Task: estimate the HSE06 result for Ba2CuS3 (space group Immm).
Answer: min. optical phonon freq. at Γ (imag. as negative) 62.36 cm^-1

Q: What does PBEsol give for intermetallic Cu3Ir4Ga2 (space group No. 164) (remark: without LO-TO splitting)?
A: The highest-frequency Γ mode without LO–TO splitting is 236 cm^-1.

Task: estimate the r²SCANh result for RbNaZn2As2 (space group P-3m1) (on the lattice of RbNaZn2P2).
Answer: calculated Eg 1.5 eV

Q: What does LDA give for InGaP2 (indium gallium phosphide) (space group No. 156) (at 1 GPa)?
A: The V/N is 22 A^3/atom.

Task: estimate the r2SCAN result for ZnInAlTe4 (zinc indium aluminum telluride) (space group No. 82).
Answer: min. optical phonon freq. at Γ (imag. as negative) 57.31 cm^-1

Q: What does PBEsol give for chalcopyrite CuBS2 (+2.25% biaxial strain in the (100) plane, other dimensions held)?
A: The static εr is 10.

Task: estimate the PBEsol result for Ba4SrTe5 (barium strontium telluride) (space group No. 139) (remark: without LO-TO splitting).
Answer: highest-frequency Γ mode without LO–TO splitting 130 cm^-1

Q: What does PBEsol give for InAuAs2 (indium gold arsenide) (space group No. 10)?
A: The density of states within about 0.2 eV of the Fermi energy is 0.378 states/eV per atom, the intraband plasma frequency ωp (isotropic average) is 5.857 eV and the product of resistivity and electron mean free path, averaged over directions is 13.42 10⁻¹⁶ Ω m².

Q: What does PBE0-1/3 give for BAl2N3 (space group No. 9) (+2% biaxial strain in the (100) plane, other dimensions held)?
A: The calculated smallest valence-to-conduction band gap at the same k-point is 5.947 eV.

Task: estimate the PBEsol result for SrAu5 (space group P6/mmm) (remark: without LO-TO splitting).
Answer: highest-frequency Γ mode without LO–TO splitting 182 cm^-1

When Au3Cu (Pm-3m) is measured, the volume is 15.58 Å³/atom (diffraction).
Task: estimate the MACE-MPA-0 (machine-learned potential) result for Au3Cu (space group Cmmm).
Answer: V/N 17 A^3/atom

Q: What does vdW-DF give for LiYRhSb (lithium yttrium rhodium antimonide) (space group No. 216)?
A: The formation energy is -0.8 eV per atom.

Q: What does MACE-MPA-0 (machine-learned potential) give for Mg2Pd3In (space group R-3m)?
A: The V/N is 19 A^3/atom.

Measurements on MgSe (zinc blende, F-43m) at ambient pressure find a band gap of 4.05 eV (300 K).
Q: What does PBE0 give for NaCl-type magnesium selenide (at 6 GPa)?
A: The calculated smallest valence-to-conduction band gap at the same k-point is 4.824 eV.

Q: What does HSE06 give for Au2CuIn2Sn (space group R3m)?
A: The V/N is 22 A^3/atom.

Q: What does r2SCAN give for SrAu2CuGe (strontium gold copper germanide) (space group No. 44) (on the lattice of SrAu2AgGe)?
A: The density of states within about 0.2 eV of the Fermi energy is 0.406 states/eV per atom, the intraband plasma frequency ωp (isotropic average) is 4.736 eV and the product of resistivity and electron mean free path, averaged over directions is 16.26 10⁻¹⁶ Ω m².

Task: estimate the PBEsol result for Cs2Ga2BrCl5 (space group No. 1).
Answer: harmonic average of the effective mass of holes over crystal directions 1.789 mₑ and max. Γ phonon freq. (computed cell) 356.2 cm^-1

Q: What does HSE06 give for SnGeSi4 (space group No. 156) (remark: doubtful)?
A: The calculated Eg is 0.2 eV.

Task: estimate the WC result for ScWN3 (scandium tungsten nitride) (space group No. 11) (remark: doubtful: it includes the strain energy of another functional's geometry).
Answer: formation energy -1.3 eV per atom

Measurements on ZnTe (cubic, F-43m) find a band gap of 2.26 eV (300 K).
Q: What does LDA give for zinc telluride (space group No. 87)?
A: The calculated Eg is 1.1 eV.

Measurements on unstrained NiSi (Pnma) find a resistivity of 20.2 μΩ cm (293 K).
Task: estimate the PBEsol result for orthorhombic nickel monosilicide (space group No. 62) (+2.25% uniaxial strain along [010], other dimensions held).
Answer: room-temperature resistivity 9 μΩ-cm

Q: What does BLYP give for Mg3Zr2TiN6 (magnesium zirconium titanium nitride) (space group No. 12)?
A: The V/N is 11 A^3/atom.

Task: estimate the PBEsol result for La6AsP3 (space group No. 8).
Answer: calculated Eg 0.0 eV

Task: estimate the LDA result for Ge4SF6 (space group No. 146) (at 4.5 GPa).
Answer: V/N 14 A^3/atom